Calculated properties

- AgF2Rb (space group No. 166), (10-10)-oriented surface, 3.5 Å film: HSE03 theoretical minimum direct band gap 3.816 eV
- Al3As2GaSb2 (space group No. 156), (11-20)-oriented surface, 10.4 Å film: DFT-HSE06 theoretical minimum direct band gap 1.660 eV
- PSe3Sr (space group No. 14), (100)-oriented surface, 11.5 Å film: HSE12 theoretical minimum direct band gap 3.333 eV
- Cs2S4SrZn2 (space group No. 12): HISS theoretical minimum direct band gap 4.043 eV
- Al4InN5 (space group No. 82): HISS theoretical minimum direct band gap 5.047 eV; vs expt.: Al0.8In0.2N (alloy, P63mc): band gap = 4.24 eV (film, along c, 300 K, spectroscopic ellipsometry)
- PbS2Sn (space group No. 12): DFT-HSE06 theoretical minimum direct band gap 0.191 eV
- PbS5Sn4 (space group No. 79), (100)-oriented surface, 13.7 Å film: HISS theoretical minimum direct band gap 1.411 eV
- Al5P4Sb (space group Cm), (010) surface, 5.9 Å film: DFT-HSE06 theoretical minimum direct band gap 1.013 eV
- AlGa3N2P2 (space group No. 160), (11-20)-oriented surface, 3.5 Å film: DFT-HSE06 theoretical minimum direct band gap 3.420 eV
- Bi4S5Se (space group No. 12), (010)-oriented surface, 8.1 Å film: DFT (LDA) theoretical minimum direct band gap 0.762 eV
- In3Ga2As2Sb3 (space group I-4m2), (100) surface, 4.4 Å film: DFT-HSE06 theoretical minimum direct band gap 1.009 eV
- As3Cd2KZn2 (space group No. 166), (11-20)-oriented surface, 10.5 Å film: HSE12 theoretical minimum direct band gap 1.078 eV